{"formula": "Pt1 Se2", "case": "two-dimensional structure", "xc": "DFT (PBEsol)", "cell parameter a [Å]": 3.699, "thickness excluding van der Waals radii [Å]": 2.598}
{"formula": "TaSi3C4", "sg": "P3m1", "case": "(11-20) surface, 7.9 Å film", "xc": "DFT (PBEsol)", "work function Φ [eV]": 4.26}
{"formula": "WSSe", "sg": "P3m1", "xc": "MS2", "hole effective mass (harmonic mean over directions) [mₑ]": 1.010}
{"formula": "C1 Si2 Sn1", "sg": "#31", "xc": "DFT (r2SCAN)", "atomic volume [Å3/atom]": 17.9}
{"formula": "Si2 W1", "case": "film with its surfaces parallel to the (101) planes, ~9 Å thick, outermost Si replaced by Ge", "xc": "DFT (r2SCAN)", "density of states within about 0.2 eV of the Fermi energy [states/eV per atom]": 0.395}
{"formula": "Cl3 Y2", "sg": "#12", "xc": "PET-MAD-S 1.6 (machine-learned potential)", "atomic volume [Å3/atom]": 26.6}
{"formula": "wurtzite CuCl", "case": "(112̄0) surface plane, 3.7 Å thick film", "xc": "PBE+D3(BJ)", "remark": "doubtful: it includes the strain energy of another functional's geometry", "surface formation energy [J/m²]": 0.27}
{"formula": "Pb3 Sn1 Te4", "sg": "#160", "case": "lithium on the tin site (LiSn), sublattice concentration 1/4", "xc": "optB88-vdW", "remark": "doubtful: it includes the strain energy of another functional's geometry", "ΔE_sub [eV]": -0.46}
{"formula": "Se4 Sn1 Zr1", "sg": "#164", "case": "indium on the tin site (InSn), sublattice concentration 1/4", "xc": "r2SCAN+D3(BJ)", "cell parameter a [Å]": 3.797, "average distance from the impurity site to the 6 nearest atoms [Å]": 2.740, "volumetric strain based on volume per atom [%]": -0.104}
{"formula": "Al2 Se3", "sg": "#9", "case": "(010) surface plane, 13.4 Å thick film", "xc": "DFT-LDA", "IP [eV]": 6.22}
{"formula": "Li2 Nb1 Ti1", "sg": "#123", "xc": "DFT (PBE)", "calculated E_g [eV]": 0.00}
{"formula": "Ga1 In1 N8 Sc4 Y2", "sg": "#42", "xc": "DFT (PBEsol)", "ΔE_f [eV atom⁻¹]": -1.45}
{"formula": "Bi2 Br3 I3", "sg": "#8", "xc": "DFT-LDA", "effective mass of electrons [mₑ]": 0.41}
{"formula": "MgSn2Ge3O6", "sg": "Pmm2", "xc": "r2SCAN+rVV10", "effective mass of electrons [mₑ]": 0.52}
{"formula": "ZrPtGe", "sg": "F-43m", "case": "(110) surface, 6.5 Å film", "xc": "DFT (r2SCAN)", "remark": "doubtful: it includes the strain energy of another functional's geometry", "surface formation energy [J/m²]": 2.08}
{"formula": "hcp Co", "xc": "DFT (r2SCAN)", "density of states within about 0.2 eV of the Fermi energy [states/eV per atom]": 0.775, "Fermi-surface average of v_F [10⁵ m/s]": 3.614, "spin polarization around the Fermi energy [%]": -68.31, "largest on-site spin moment [μB]": 1.897, "experimental value": "ordered moment = 1.71 μB (powder, for Co)"}